{"formula": "Sc2CO", "sg": "R-3m", "xc": "r²SCAN", "energy of formation [eV/atom]": -2.13}
{"formula": "Th3Cd2C", "sg": "P4132", "xc": "r²SCAN", "energy of formation [eV/atom]": -0.22}
{"formula": "Sr6GaN5", "sg": "P63/mcm", "xc": "r²SCAN+rVV10", "energy of formation [eV/atom]": -0.82}
{"formula": "AlSiO3", "sg": "P-31m", "xc": "r²SCAN0", "energy of formation [eV/atom]": -3.01}
{"formula": "LiCu2O2", "sg": "Pnma", "xc": "r²SCAN+rVV10", "energy of formation [eV/atom]": -1.14, "observed": "formation enthalpy -555.8 kJ/mol (powder, 298 K, HCl solution calorimetry at room temperature)"}
{"formula": "ZnGeO3 (zinc metagermanate)", "sg": "Pnma", "xc": "r²SCAN+rVV10", "energy of formation [eV/atom]": -1.75}
{"formula": "SnSi2O6", "sg": "C2/c", "xc": "r²SCAN", "energy of formation [eV/atom]": -2.58}
{"formula": "Li8TaO6", "sg": "P-1", "xc": "r²SCAN", "energy of formation [eV/atom]": -2.19}
{"formula": "Y4Ga4O11", "sg": "P1", "xc": "r²SCAN+rVV10", "energy of formation [eV/atom]": -2.92}
{"formula": "CaSn4Te5", "sg": "I4/mmm", "xc": "HSE06", "energy of formation [eV/atom]": -0.58}
{"formula": "cubic spinel cadmium indate", "xc": "r²SCAN", "energy of formation [eV/atom]": -1.70}
{"formula": "Lu2Ge2O7 (lutetium pyrogermanate)", "sg": "C2/m", "xc": "HSE06", "energy of formation [eV/atom]": -2.69}
{"formula": "HgCd4Te5", "sg": "R3m", "xc": "HSE06+D3", "energy of formation [eV/atom]": -0.41}
{"formula": "Hf3Ti7Ga3Sb3", "sg": "P-62m", "xc": "r²SCAN", "energy of formation [eV/atom]": -0.56}
{"formula": "Na2Zr(OH)6", "sg": "P-3", "xc": "r²SCAN+rVV10", "energy of formation [eV/atom]": -1.79}
{"formula": "Sc2Te3 (scandium(III) telluride)", "sg": "Immm", "xc": "HSE06", "energy of formation [eV/atom]": -1.41}